DFT results

crystal & symmetry & system & method & remark & result & experimental value \\
\hline
hafnium(IV) telluride & - & two-dimensional (2D) nanosheet & LDA & - & density of states within about 0.2 eV of the Fermi energy 0.255 states/eV per atom & - \\
wurtzite GaN & P63mc & - & PET-OMAD-S (machine-learned potential) & - & B_0 182 GPa & bulk modulus 188 GPa (hexagonal) \\
Cd2ZnS3 & C2 & +2% biaxial strain in the (001) plane & PBEsol & - & hole eff. mass (directional harmonic avg.) 0.295 mₑ; E(ε) − E(0) 4.294 meV per atom; ⟨σ_∥⟩ (tension positive) 1.591 GPa & - \\
BeCd3S2Se2 & P3m1 & +0.5% biaxial strain in the (11-20) plane & PBEsol & - & volume per atom 23.7 Å³ per atom & - \\
GeWO5 & I4mm & - & PBEsol & - & average electron effective mass 1.10 mₑ & - \\
Na2YAuCl6 & Fm-3m & - & WC & - & average electron effective mass 0.37 mₑ & - \\
LaAgO3 & R-3c & started as R3c & LAK & doubtful & density of states within about 0.2 eV of the Fermi energy 0.173 states/eV per atom & - \\
Td-tungsten(IV) telluride & - & - & r2SCAN+D3(BJ) & - & longest W–X distance (X = first-shell neighbor) 2.844 Å & - \\
Sc2GeHfO7 & Cm & -1% biaxial strain in the (001) plane & r2SCAN & - & volume per atom 13.4 Å³ per atom & - \\
elemental thallium & P6_3/mmc & - & PBEsol & - & lowest ω_opt(Γ) (< 0 if imaginary) 33.47 cm⁻¹ & - \\
Ge & P43212 & -0.75% uniaxial strain along [110] & PBE & - & E(ε) − E(0) 0.371 meV per atom; tension-positive uniaxial stress -0.706 GPa & - \\
ordered Cd0.25Zn0.75O & Amm2 & - & r2SCAN & - & computed E_g^dir 0.704 eV & Cd0.25Zn0.75O (alloy, P63mc): band gap 2.46 eV (film, near-band-edge luminescence) \\
lead monotelluride & - & two-dimensional (2D) nanosheet & HSE06@PBE & - & computed E_g^dir 1.461 eV & - \\
MnFePt2 & I-4m2 & -1.5% uniaxial strain along [001] & PBE & - & density of states within about 0.2 eV of the Fermi energy 0.717 states/eV per atom; ⟨v_F⟩ 3.120 10⁵ m/s; spin polarisation near the Fermi level 54.73 %; maximum local spin moment 3.499 μ_B; E(ε) − E(0) 1.705 meV per atom; tension-positive uniaxial stress -2.428 GPa & - \\
WC-type vanadium(III) nitride & P-6m2 & - & LDA & doubtful: it includes the strain energy of another functional's geometry & ΔE_f -1.62 eV/atom & VN (B1, Fm-3m): formation enthalpy -217.3 kJ/mol \\
LiPt7 & Fm-3m & - & PBEsol & - & density of states within about 0.2 eV of the Fermi energy 1.059 states/eV per atom & - \\
ordered MoSe1.75Te0.25 & Cm & +1% uniaxial strain along [001] & r2SCAN+D3(BJ) & - & longest Te–X distance (X = first-shell neighbor) 2.708 Å; mean transverse normal strain -0.189 % & - \\
La2ZnZrO6 & R-3 & - & LDA & - & volume per atom 12.8 Å³ per atom & - \\
cubic diamond (carbon) & - & +2% biaxial strain in the (001) plane, other dimensions held & r2SCAN & - & lowest ω_opt(Γ) (< 0 if imaginary) 1267 cm⁻¹ & - \\
In2GaAs3 & P3m1 & - & PBE & - & Hill shear modulus 28.21 GPa; Hill-averaged Young's modulus 71.53 GPa; elastic tensor component C11 92.41 GPa; elastic tensor component C12 32.45 GPa; elastic tensor component C13 27.08 GPa; elastic tensor component C33 104.1 GPa & - \\
FeS & P4/nmm & - & PBEsol & not the ground state; doubtful: it relaxed to a cell whose proportions differ from the given one's by over 8% & density of states within about 0.2 eV of the Fermi energy 1.037 states/eV per atom; ⟨v_F⟩ 2.684 10⁵ m/s; spin polarisation near the Fermi level -40.97 %; maximum local spin moment 1.160 μ_B & FeS (P-62c): ordered moment 3.21 μB (for Fe) \\
Si5Ge3 & P-43m & - & r2SCAN & - & computed energy gap 0.70 eV & - \\
W2TeO9 & Cmmm & -3.6% uniaxial strain along [100], other dimensions held & PBE & - & computed energy gap 0.63 eV & - \\
Ca3AsBr3 & Pm-3m & - & LDA & - & B_0 42 GPa & - \\
IrPtAl2 & P4/mmm & +3% biaxial strain in the (001) plane, other dimensions held & PBE & - & mean nearest-neighbor separation 2.688 Å; min. Al–1NN distance 2.665 Å; longest Al–X distance (X = first-shell neighbor) 2.985 Å & - \\
MnFeTi2O6 & R3 & - & r2SCAN & - & volume per atom 10.5 Å³ per atom & - \\
ScAu2CrO4 & P-3m1 & - & PBE & - & volume per atom 13.2 Å³ per atom & - \\
Ga2Al3P2As3 & R3m & - & GFN1-xTB (tight binding) & - & B_0 65 GPa & - \\
Sn2Ge5C & R3m & - & r2SCAN & - & density of states within about 0.2 eV of the Fermi energy 0.072 states/eV per atom & - \\
BiSbSe2Te & R3m & - & GW (G₀W₀@PBE) & - & computed E_g^dir 0.572 eV & BiSbSe2Te (alloy, R-3m): band gap 0.16 eV (300 K, onset of infrared transmittance) \\
Tm6Fe6P17 & I-43m & - & PBE & - & volume per atom 16.8 Å³ per atom & - \\
MgZn2O3 & P3m1 & - & revPBE & doubtful: it includes the strain energy of another functional's geometry & ΔE_f -1.67 eV/atom & - \\